Calculated properties

Within SevenNet-0 (machine-learned potential), a neutral copper monovacancy in RuCuAl4 [R-3m] (pure-element reservoirs, 24-atom supercell) is found to have a defect formation energy of 0.9 eV.
the GaAlN2 (11-20) surface [P3m1] (slab thickness = 6.3 Å) was studied in PBE, where its surface energy equals 1.9 J/m2.
A neutral O interstitial in SnSi4 [Cm] (30-atom cell) was studied in PBE, where its largest shift of a host atom equals 0.407 Å.
Within r2SCAN, SnSi3Ge4 [P-43m] is found to have a shear modulus (Hill average) of 54.20 GPa, a Young's modulus (Hill average) of 131.1 GPa, an energy of mixing from SiGe and SnGe in the F-43m structure of 42.24 meV/atom, a Poisson's ratio (Hill average) of 0.210, a Vickers hardness (empirical estimate) of 8.184 GPa and a longitudinal speed of sound in a polycrystal of 5.753 km/s.
Within PBE, neutral interstitial aluminum in Ga2AlAsSb2 [Cm] (36-atom simulation cell) is found to have a largest shift of a host atom of 2.648 Å.
Within r2SCAN, a vanadium-on-titanium substitution (site 2 of 2) in HfTi2TaSi8 [Pm] (sublattice concentration 1/4) is found to have a density of states within about 0.4 eV of the Fermi level of 0.378 states/eV per atom.
the cubic scandium(III) nitride (001) surface (slab thickness = 6.8 Å) was studied in PBEsol, where its ionization energy equals 3.6 eV.
Ga4SbP3 [P-43m] was studied in PBEsol+D3(BJ)-ATM, where its highest zone-centre vibration of the computed cell equals 346.8 cm⁻¹.
the NiCu2 (100) surface [C2/m] (slab thickness = 7.6 Å) was studied in LDA (remark: doubtful: it includes the strain energy of another functional's geometry), where its surface energy equals 2.9 J/m2.
Ti2AlC MAX phase [P63/mmc] was studied in PBE, where its density of states within about 0.4 eV of the Fermi level equals 0.405 states/eV per atom.
Within SevenNet-l3i5 (machine-learned potential), rhombohedral LaGaO3 [R-3c] is found to have an energy of formation of -2.7 eV/atom.
Within PBE, Cu substituting for Ni in Al3Ni2 [R-3m] (25% Cu) is found to have a density of states within about 0.4 eV of the Fermi level of 0.617 states/eV per atom.
BaSrZrO4 [Cmcm] was studied in PBEsol, where its calculated band gap equals 3.1 eV.
An ultrathin sheet of cupric selenide [P4/nmm] (2 ML) was studied in PBE+D3, where its work function equals 5.3 eV.
Within rVV10, the face-centered cubic copper (001) surface (slab thickness = 5.4 Å) is found to have a density of states within about 0.2 eV of the Fermi level of 0.328 states/eV per atom.
A tin-on-bismuth substitution (3-fold site) in α-Bi2Pd (12.5% Sn-doped) was studied in r2SCAN+SOC, where its density of states within about 0.4 eV of the Fermi level equals 0.428 states/eV per atom.
the ScCuS2 (11-20) surface [P3m1] (slab thickness = 5.6 Å) was studied in r2SCAN, where its calculated band gap equals 1.2 eV. Experiment gives bulk ScCuS2 (P3m1) a band gap of 1.8 eV (optical absorption).
Within r2SCAN, a neutral chromium-on-nickel antisite in Ti4CrFe2Ni [R3m] (32-atom simulation cell) is found to have a density of states within about 0.4 eV of the Fermi level of 0.741 states/eV per atom, a spin polarisation near the Fermi level of -31.66 %, a net spin moment of the cell of 7.128 μB and a largest spin moment on one atom of 1.858 μB.
HfZrN2 [P-6m2] was studied in PBE (remark: doubtful), where its mean Fermi velocity equals 4.725 10⁵ m/s.
Within PBE, a neutral lutetium monovacancy in Li2LuIn [Fm-3m] (32-atom simulation cell) is found to have a density of states within about 0.4 eV of the Fermi level of 0.337 states/eV per atom.
Within PBE, Ga substituting for Ti in TiSiO4 [F-43m] (1 in 4) (remark: doubtful) is found to have a net spin moment of the cell of 0.183 μB and a largest spin moment on one atom of 0.014 μB.
A sheet of hexagonal GaTe [P63/mmc] (1 layer) was studied in PBE+D3(BJ), where its energy of formation equals -0.2 eV/atom.
the BiCuSeO (100) surface [P4/nmm] (slab thickness = 9.7 Å) was studied in LDA (remark: doubtful: it includes the strain energy of another functional's geometry), where its surface energy equals 0.7 J/m2.
Within PET-OMAD-S (machine-learned potential), W2GeSi3 [Amm2] is found to have a lowest optical phonon at the zone centre (negative if imaginary) of 145.4 cm⁻¹.